{"formula": "W2Mo2S5Te3", "sg": "P3m1", "case": "-0.8% uniaxial strain along [11-20]", "xc": "PBE0-1/3", "calculated minimum direct energy gap [eV]": 2.215}
{"formula": "B4P2AsSb", "sg": "P3m1", "xc": "PBEsol", "spectral reflectance at 589 nm [%]": 30.54, "RI at 589 nm": 3.470, "Im(ñ) at 589 nm": 0.060, "RI at 193 nm": 1.994, "Im(ñ) at 193 nm": 3.509}
{"formula": "β-indium monoselenide", "measured": "band gap 1.27 eV (300 K, optical absorption)", "xc": "r²SCAN+D3(BJ)", "calculated E_gap [eV]": 0.86}
{"formula": "Cs3RbOI2", "sg": "Immm", "case": "on the lattice of Cs3RbOBr2", "xc": "DSH", "calculated E_gap [eV]": 3.78}
{"formula": "Pb3Sn2O7", "sg": "R-3c", "xc": "r2SCAN", "calculated minimum direct energy gap [eV]": 2.678}
{"formula": "Y2SnC", "sg": "P63/mmc", "xc": "PBEsol", "average DOS within approximately ±0.2 eV of the Fermi level [states/eV per atom]": 0.395, "G_H [GPa]": 53.22, "Young's modulus E in the Hill approximation [GPa]": 131.9, "elastic stiffness coefficient c11 [GPa]": 155.5, "elastic stiffness coefficient c12 [GPa]": 50.00, "elastic stiffness coefficient c13 [GPa]": 46.34}
{"formula": "ScHfP2", "sg": "R-3m", "xc": "PBEsol+SOC", "average DOS within approximately ±0.2 eV of the Fermi level [states/eV per atom]": 0.354, "Fermi velocity averaged over the Fermi surface [10⁵ m/s]": 6.686}
{"formula": "Rb2LiCrI6", "sg": "P-3m1", "case": "-1.5% biaxial strain in the (0001) plane", "xc": "M06-2X", "total magnetic moment per atom [μB per atom]": 0.30}